compound, symmetry, system, measured, functional, remark, result
OTaTe, "Pmn21, no. 31", -, -, PBEsol, -, formation energy from the elements -1.25 eV atom⁻¹
rock-salt BrLi, -, -, "band gap 7.6 eV (rock salt, mostly low-temperature values)", PBE0@PBE, -, calculated band-gap energy 7.07 eV
ordered InSe0.5S0.5, -, sheet, -, r²SCAN, without LO-TO splitting, ω_max(Γ) 274 cm⁻¹
ordered Si0.5Ge0.5, "I-4m2, no. 119", under biaxial strain of -1.6% in the (001) plane, -, PBEsol, -, softest optical mode frequency at q = 0 (negative if unstable) 76.65 cm⁻¹
AsW, "P63mc, no. 186", -, -, PBEsol, -, electronic DOS in a window of about ±0.2 eV centered on the Fermi energy 0.987 states/eV per atom
ZrTiSi2, Pmn21, -1.6% biaxial strain in the (001) plane, -, PBE, -, electronic DOS in a window of about ±0.2 eV centered on the Fermi energy 0.309 states/eV per atom; strain energy 8.738 meV per atom; average in-plane stress (σxx + σyy)/2 (tensile > 0) -5.299 GPa
O2Si, "Ima2, no. 46", -, O2Si (phase not stated): band gap 9.0 eV (indirect), HSE06@PBE, -, calculated band-gap energy 7.44 eV
ordered AlP0.8Sb0.1As0.1, "Pm, no. 6", -, -, LDA, doubtful, effective mass of electrons 0.32 m_0
ordered PbZr0.5Hf0.5O3, "Pmm2, no. 25", under biaxial strain of -1% in the (001) plane, -, r²SCAN, doubtful, reciprocal of the direction-averaged inverse hole effective mass 0.578 m_0
ZrSiO4, F-43m, -, "ZrSiO4 (I41/amd): shear modulus 109.3 GPa (single crystal, 295 K, Voigt-Reuss-Hill average of measured adiabatic elastic constants); ZrSiO4 (zircon, I41/amd): Young's modulus 165 GPa (ceramic, 298 K)", PBE, -, Hill-averaged shear modulus GH 20.60 GPa; E_Hill 57.94 GPa; elastic modulus C11 121.3 GPa; elastic modulus C12 94.32 GPa; elastic modulus C44 27.36 GPa
spinel CdCr2S4, -, under biaxial strain of +1% in the (001) plane, unstrained CdCr2S4 (Fd-3m): saturation moment per atom 0.8571 μB, PBE+U, -, net magnetic moment μ 0.86 μB per atom
yuanjiangite (AuSn), -, -, "density 11.6 g/cm³ (NiAs type), a = 4.322, c = 5.522 Å (B8_1)", PBE, -, "ρ_calc 10.98 g/cm3; average distance from each atom to its closest neighbor 2.872 Å; cell length a 4.414 Å; c-axis length 5.659 Å; ⟨dNN⟩ (Au site, 8-fold coordination) 2.893 Å"
sphalerite TeZn, -, at 1 GPa, "TeZn (sphalerite, F-43m) at ambient pressure: band gap 2.2 eV", GW (G0W0 from PBE), -, calculated lowest direct bandgap 1.873 eV
ordered In0.25Ga0.25Al0.5P, "P-42m, no. 111", "uniaxial strain ∥ [001]: -3.6%, transverse dimensions constant", -, HSE06@PBE, -, calculated band-gap energy 2.19 eV
Al2BiLaO6, "P42/mcm, no. 132", under biaxial strain of -3% in the (001) plane, -, PBEsol, -, volume 10.4 Å³ per atom
3R-WS2, R3m, -1.5% biaxial strain in the (0001) plane, "WS2 (P63/mmc): size of the birefringence 1.31 (roughly, optically negative, for light of 1,550 nm, by spectroscopic ellipsometry, on exfoliated multilayer flakes); unstrained WS2 (3R, R3m): electronic permittivity 6.8 (along c, from reflectance at 0.83 um, at liquid-nitrogen temperature); unstrained WS2 (layered, uniaxial, P63/mmc): refractive index 2.44 (at 1550 nm, along c, spectroscopic ellipsometry)", PBE+D3(BJ), -, softest optical mode frequency at q = 0 (negative if unstable) 298.8 cm⁻¹; one-third of the trace of the high-frequency dielectric tensor 11.62; n∞ (orientational average) 3.408; linear birefringence (e-ray index minus o-ray index) -1.099